{"formula": "molybdenum diselenide", "case": "freestanding sheet, on the lattice of MoS2", "xc": "PBEsol", "electron affinity (EA) [eV]": 3.8}
{"formula": "CdZn2O3", "sg": "Cmc21", "case": "+1% biaxial strain in the (001) plane", "xc": "PBE", "a-axis length [Å]": 3.413, "cell parameter along the b axis [Å]": 18.01, "unit-cell edge length c [Å]": 5.436, "density ρ [g/cm^3]": 5.788, "mean nearest-neighbor separation [Å]": 2.041, "shortest center-to-vertex distance in the O coordination polyhedron [Å]": 1.987}
{"formula": "CuIn intermetallic", "sg": "R-3m", "xc": "r2SCAN+D3(BJ)", "remark": "doubtful: it includes the strain energy of another functional's geometry", "ΔE relative to P3m1 [meV/atom]": -56.75}
{"formula": "W4Ti intermetallic", "sg": "R-3m", "xc": "PET-OMat-S (machine-learned potential)", "V/N [Å^3/atom]": 16}
{"formula": "LiAgH2", "sg": "Pmn21", "xc": "LDA", "average electron effective mass [m_0]": 0.23}
{"formula": "lead scandium niobate", "sg": "Amm2", "xc": "PBEsol", "bulk modulus B [GPa]": 108}
{"formula": "BaSrNCl", "sg": "R3m", "xc": "SevenNet-l3i5 (machine-learned potential)", "enthalpy of formation [eV per atom]": -1.4}
{"formula": "ZnV2O6", "sg": "C2/m", "xc": "BLYP", "hole conductivity effective mass (directional harmonic mean) [m_0]": 2.340}
{"formula": "HfSiC2", "sg": "R3m", "case": "on the lattice of TiSiC2", "xc": "LDA", "hole conductivity effective mass (directional harmonic mean) [m_0]": 1.002}
{"formula": "tantalum tungsten molybdenum nitride TaWMoN3", "sg": "R3", "xc": "PBE", "lowest optical phonon frequency at Γ (imaginary shown as negative) [cm-1]": 154.0}
{"formula": "hafnium zirconium molybdenum nitride HfZrMo4N6", "sg": "C2/m", "xc": "PW91", "density of states N(E) averaged over approximately EF ± 0.4 eV [states/eV per atom]": 0.512}
{"formula": "In3TeSeS", "sg": "Cm", "case": "+2% biaxial strain in the (100) plane", "xc": "r2SCAN+rVV10", "theoretical smallest valence-to-conduction band gap at the same k-point [eV]": 0.695}
{"formula": "wurtzite silicon carbide", "xc": "PBEsol", "longitudinal wave velocity of the polycrystalline aggregate [km s⁻¹]": 12.07, "vt (polycrystal) [km s⁻¹]": 7.580, "θD from elastic constants [K]": 1140, "observed": "SiC (3C, F-43m): Debye temperature = 1200 K (300 K); SiC (phase not stated): longitudinal speed of sound = 13.06 km/s (approximate), transverse speed of sound = 7485 m/s (ceramic)"}
{"formula": "nitratine (sodium nitrate)", "sg": "R-3c", "case": "+1.5% biaxial strain in the (0001) plane", "xc": "PBEsol", "V/N [Å^3/atom]": 13, "observed": "unstrained NaNO3 (R-3c): volume = 12.28 Å³/atom (diffraction)"}
{"formula": "SiGe", "sg": "Cm", "case": "+0.8% biaxial strain in the (010) plane", "xc": "PBE", "strain energy [meV/atom]": 1.517, "average in-plane stress (tensile positive) [GPa]": 1.359}
{"formula": "Co2NiAl intermetallic", "sg": "Fm-3m", "case": "at 6 GPa", "xc": "SevenNet-l3i5 (machine-learned potential)", "V/N [Å^3/atom]": 11}